DFT results

formula  symmetry  system  theory  remark  calculated band gap [eV]  expt.
SrTa2O6  P-31m  -  PBEsol  -  4.3  SrTa2O6 (orthorhombic, Pnma): band gap = 4.4 eV
ZrCa6Se8  #225  (001)-plane biaxial strain: -0.75%  HSE06  -  2.5  -
Ba2RuInO6  Fm-3m  +1.5% biaxial strain in the (111) plane, other dimensions held  PBEsol+DMFT  not the ground state  1.0  -
barium trisulfide  #41  uniaxial [010] strain of -2.4%  DD-PBE0+SOC  -  2.7  BaS3 (P-421m): band gap = 2.6 eV (film, 295 K, optical transmission)
Ba2Ni3  P-3m1  -  HSE06  -  0.0  -
Ga6Si5  #167  -  HSE06  -  0.7  -
Al3YO6  #146  ε = +2.25% along [0001], all other strain components zero  HISS  -  8.1  -
NbTaK2O6  #44  (010)-plane biaxial strain: +2%  DD-r²SCANH+SOC  -  4.5  unstrained KTa0.5Nb0.5O3 (alloy): band gap = 3.6 eV
VMo  P4/nmm  2 + 2 superlattice  HISS  -  0.0  -
SnGe2C2  #44  -  AM05+SOC  -  0.0  -
Ba2Bi2O2TeS2  C2/m  -  MS0  -  1.7  -
ZnAg2SiTe4  #82  -  r2SCAN  -  1.1  -
Rh9Ta2Zr  #164  -  HSE03  -  0.0  -
MoZrSi6  #123  -  PBEsol+SOC  -  0.0  -
Ba3SrS4  #166  -  LAK  -  2.8  -
TeSe2  #5  -  GLLB-SC  -  1.5  -
Ga2V2Y  #139  at a pressure of 20 GPa  WC  -  0.0  -
Ta4Sr2Ca3Ba3O18  #174  -  DD-PBE0+SOC  -  6.4  -
RuCuAl  P4/nmm  -  HSE06  -  0.0  -
AlIn4As4Sb  #160  [1-100]–[11-20] shear strain: +1.5%  GW (G0W0 from r²SCAN)  doubtful: the result may have an error that comes from the set-up or the analysis  0.5  -
L12 Pt3V  -  ε = +3% along [001], all other strain components zero  HSE06  -  0.0  -
MgAg2SiSe4  I-42m  +1.5% uniaxial strain along [001]  HSE06  -  1.7  -
CsNaOsO4  I-4  on the lattice of RbNaOsO4  optPBE-vdW  -  1.1  -
Zn4CdSeTe4  #160  -  r2SCAN  -  0.8  -